First-principles data

formula	space group	system	method	calculated VBM–CBM gap [eV]	experiment
Bi4GeTe7	No. 164	-	evGW0@PBEsol	0.77	band gap = 0.21 eV (powder, temperature dependence of resistivity in the intrinsic region)
Mg2ZnP2	P3m1	-	HISS+SOC	1.96	-
Mg3Se2Te2Zn	No. 160	-	TM	1.63	-
HfCuP	P-6m2	-	HSE06	0.00	-
TaW5	Cmmm	-	LDA	0.00	-
CaO4Y2	No. 63	-	DD-PBE0+SOC	5.57	-
MnTa2Ti	No. 123	-	PBEsol	0.00	-
zinc-blende ZnSe	F-43m	-	HSE06	2.51	band gap = 2.58 eV (sphalerite, at Γ)
Hf2TiSe4Te2	C2/m	-	HSE06+D3(BJ)	0.00	-
Cu3Pt	No. 166	-	HSE12s	0.00	Cu3Pt (disordered fcc (A1), Fm-3m): band gap = 0 eV (metallic, no gap)
Mn2P (dimanganese phosphide)	No. 129	in the Mn2As lattice	PBEsol	0.00	unstrained Mn2P (P-62m): band gap = 0 eV (a metal, no gap)
Na2CuAs	Cmcm	-	HSE06	1.29	-
ordered GeSe0.5Te0.5	No. 160	biaxial ε_∥ = +1%, (0001) plane	r2SCAN+rVV10	0.39	-
BCaPd3	No. 99	-	HSEsol	0.00	-
Cu2S3Si	No. 36	biaxial ε_∥ = +0.75%, (010) plane	HISS	2.83	unstrained Cu2S3Si (phase not stated): band gap = 2.56 eV
Al3As2InSb2	No. 8	-	PBEsol	0.00	-